First-principles data

Within DFT-r2SCAN, U5Ge4 in #193 is found to have a density ρ of 11.81 g/cm3, a formation energy ΔEcp relative to the most competing phases of -33 meV per atom, an E_coh of 5.14 eV per atom and a DOS at the Fermi level of 0.85 per eV per atom.
PtK2 in #194 was studied in r2SCAN+rVV10, where its E_f equals 0.03 eV per atom.
RuHfTe in #216 was studied in DFT-r2SCAN, where its bulk modulus B0 equals 157 GPa.
As measured, Mo2Rb3Br9 (P63/mmc) has a volume of 31.38 Å³/atom (diffraction). Within r2SCAN+rVV10, Mo2Rb3Br9 in #160 is found to have a V/N of 31.7 Å3/atom.
AgCs in #221 was studied in DFT-r2SCAN, where its density ρ equals 4.58 g/cm3, its formation energy ΔEcp relative to the most competing phases equals 106 meV per atom, its E_coh equals 1.67 eV per atom and its DOS at the Fermi level equals 0.03 per eV per atom.
Within a fit to the RPA's screening (on r2SCAN's bands), HgBa2As2 in #64 is found to have a screening parameter μ of 1.12 Å⁻¹.
K3VO3(OH) in P21/m was studied in r2SCAN+U+rVV10 (remark: the magnetic order is undecided), where its total magnetic moment per atom equals 0.11 Bohr magnetons per atom.
K2NaAs7 in Cc was studied in DFT-r2SCAN, where its V/N equals 31.2 Å3/atom.
Within r2SCAN+U, cubic FeSrO3 is found to have a shear modulus μ of 102.5 GPa and a modulus of elasticity of 255 GPa.
Within PBEsol+DMFT at 600 K with a fixed double counting, paramagnetic, Lu5Mn6C9 in I-43m (double counting: fixed, kelvin: 600) is found to have a gap in the paramagnetic DMFT spectral function of 0.0 eV, a mass renormalisation factor within DMFT of 1.3, a γ per formula unit (DMFT) of 18.6 mJ/(mol K²), a largest long-lived local moment along one axis in paramagnetic DMFT of 0.3 μ_B and a max. local √⟨m_z²⟩ (DMFT) of 1.97 μ_B.
Within DFT-HSE06, KLaP2S6 in Pc is found to have a calculated band gap of 3.67 eV.
RhNiSr2O6 in #225 was studied in DFT-r2SCAN, where its calculated band gap equals 0.11 eV.